formula	symmetry	method	computed band gap [eV]	experimental value
Zr$_2$BaO$_5$	Pnma	r²SCANh	5.3	-
MgGeO$_3$ ilmenite	-	r²SCAN	4.9	MgGeO3 (Pbca): optical gap = 5.68 eV (polycrystal, 295 K, diffuse reflectance)
tetragonal InTlTe$_2$	-	DD-r²SCANH with spin-orbit coupling	1.2	band gap = 0.86 eV (indirect)
Ge$_2$SiS$_6$	Ibam	r²SCANh	2.7	-
Sb$_2$AsS$_2$	C2/m	r²SCAN+rVV10	0.3	-
CsTe$_4$	P2$_1$/c	HSEsol	0.9	-
Be$_2$CaAs$_2$	P$\bar{3}$m1	HSE	1.3	-
SnSr$_4$N$_4$	P$\bar{1}$	DD-r²SCANH with spin-orbit coupling	2.0	-
ordered RhIn$_{0.75}$Ga$_{0.25}$	P4/mmm	r²SCAN+rVV10	0.0	-
sulvanite-type VCu$_3$Se$_4$	-	DD-r²SCANH with spin-orbit coupling	1.7	-
Pb2MgUO6	P21/c	DD-r²SCANH with spin-orbit coupling	2.8	-
Sr$_2$OTe	P4/nmm	HSE	2.8	-